Simulation summary

formula	space group	case	theory	remark	highest Γ-point phonon frequency [cm^-1]	observed
TaTiMo₂	Fm-3m	-	PET-MAD-S 1.6 (machine-learned potential)	without LO-TO splitting	257	-
TiWRuAl	F-43m	-	r2SCAN meta-GGA	without LO-TO splitting	334	-
Ge₅Si	P3m1	-	DFT (PBEsol)	without LO-TO splitting	392	-
B2 BeNi	-	-	DFT (PBEsol)	without LO-TO splitting	501	-
delafossite copper gallium oxide	-	under uniaxial strain of +2.4% in the [0001] direction	DFT (PBEsol)	without LO-TO splitting	668	unstrained CuGaO2 (rhombohedral delafossite, R-3m): highest zone-centre phonon 729 cm⁻¹ (Raman spectroscopy)
B3 zinc oxide	-	at a pressure of 3 GPa	PET-OMAD-S (machine-learned potential)	without LO-TO splitting	396	ZnO (P63mc) at ambient pressure: highest zone-centre phonon 551.7 cm⁻¹ (single crystal, 10 K, inelastic neutron scattering)
TaWMo₂	Fm-3m	-	DFT (PBEsol)	without LO-TO splitting	236	-
Li₂AgPb	F-43m	-	DFT (PBEsol)	without LO-TO splitting	317	-
γ-TiAl	P4/mmm	at 2 GPa	DFT (PBEsol)	without LO-TO splitting	320	-
CaCu5-type LaCu₅	-	-	PET-OMAD-S (machine-learned potential)	without LO-TO splitting	239	-
Ti₂HfCN₂	I4/mmm	-	PET-OMAD-S (machine-learned potential)	without LO-TO splitting	668	-
boron nitride	F-43m	-	DFT (PBEsol)	without LO-TO splitting	1047	highest zone-centre phonon 1056 cm⁻¹ (zinc blende (cubic), Raman scattering)
Ti₃Ru₂Al	P4/mmm	-	PET-OMat-S (machine-learned potential)	without LO-TO splitting	329	-
Al₃P₂Sb	P3m1	-	DFT (PBEsol)	without LO-TO splitting	429	-
cubic perovskite rubidium zinc fluoride	Pm-3m	-	PET-OMAD-S (machine-learned potential)	without LO-TO splitting	371	-
rock-salt TaC	Fm-3m	-	PET-OMAD-S (machine-learned potential)	without LO-TO splitting	565	-
CdZnSSe	P3m1	-	DFT (PBEsol)	without LO-TO splitting	278	-
HfNiGe	F-43m	-	PET-OMat-S (machine-learned potential)	without LO-TO splitting	237	-
rocksalt lead selenide	-	at a pressure of 6 GPa	PET-OMAD-S (machine-learned potential)	without LO-TO splitting	91	PbSe (Fm-3m) at ambient pressure: zone-centre TO phonon 44 cm⁻¹ (300 K)
Hf2TaNbC4	P4/mmm	-	DFT (PBEsol)	without LO-TO splitting	663	-
rock-salt HfC	Fm-3m	at 4 GPa	DFT (PBEsol)	without LO-TO splitting	465	-
MgZn2O3	I-4m2	+2% biaxial strain in the (100) plane	DFT (PBEsol)	without LO-TO splitting	567	-
2H-CuAlO2	P63/mmc	-	DFT (PBEsol)	without LO-TO splitting	834	CuAlO2 (delafossite, R-3m): highest zone-centre phonon 767 cm⁻¹ (powder, Raman spectroscopy)
1T-niobium ditelluride	P-3m1	-	DFT (PBEsol)	without LO-TO splitting	260	NbTe2 (monoclinic distorted 1T, C2/m): highest zone-centre phonon 254.1 cm⁻¹ (Raman spectroscopy)